Computed values

PBEsol+SOC run on Ga1 Mn2 Ta1 (P4/mmm, no. 123) finished: near-Fermi-level density of states (DOS, window half-width ≈ 0.4 eV) = 0.689 states/eV per atom, maximum local spin moment = 1.474 μB, largest single-atom μ_orb (magnitude) = 0.039 μB
revPBE0 run on Ag2 Ga2 S3 Te1 (C2, no. 5) (remark: without LO-TO splitting) finished: top zone-centre optical mode = 342 cm-1
DFT (LDA) run on WMoS4 (P-6m2), -3% uniaxial strain along [11-20] finished: calculated electronic band gap = 0.9 eV; vs expt.: unstrained WMoS4 (alloy, P63/mmc): band gap = 1.4 eV (photoluminescence at ambient conditions)
LAK run on Th2N2Se (P-3m1), -2% uniaxial strain along [1-100] finished: cell volume per atom = 21 Å³/atom